Simulation summary

wurtzite CdS (space group P63mc), +1% biaxial strain in the (0001) plane by Stillinger-Weber (force field) → atomic volume 25.2 A^3/atom; vs experimental value: unstrained CdS (P63mc): volume = 25.12 Å³/atom (diffraction)
C$_2$NbTa (space group Ama2) by PET-OMAD-S (machine-learned potential) → atomic volume 11.3 A^3/atom
Zr4Se3S (space group Pm-3m) by PW91 → atomic volume 19.9 A^3/atom
NiZr (space group Pm$\bar{3}$m) by LAK → atomic volume 17.1 A^3/atom; vs experimental value: NiZr (Cmcm): volume = 16.65 Å³/atom (diffraction)
TiHfCN (space group P4/mmm), +1.5% biaxial strain in the (001) plane by r2SCAN → atomic volume 11.2 A^3/atom
CrMn$_2$Ni$_3$P$_3$ (space group Amm2), -1% biaxial strain parallel to (010) by PBEsol → atomic volume 11.0 A^3/atom
MgO$_6$Zn$_5$ (space group P3m1), +3% biaxial strain parallel to (10$\bar{1}$0) by PBEsol → atomic volume 12.2 A^3/atom
C$_2$NbSi (space group R3m) by PBEsol → atomic volume 12.1 A^3/atom
N$_2$TaW (space group P$\bar{3}$m1) by PBE → atomic volume 10.5 A^3/atom
AgBaBi (space group P6$_3$/mmc), at p = 1 GPa by optB86b-vdW → atomic volume 31.7 A^3/atom; vs experimental value: AgBaBi (P63/mmc) at ambient pressure: volume = 32.39 Å³/atom (diffraction)
cadmium metastannate (space group Cm), +1% biaxial strain parallel to (100) by MACE-MPA-0 (machine-learned potential) → atomic volume 13.3 A^3/atom
rock-salt lead sulphide by PET-OMat-S (machine-learned potential) → atomic volume 27.0 A^3/atom; vs experimental value: volume = 26.06 Å³/atom (250 K, diffraction)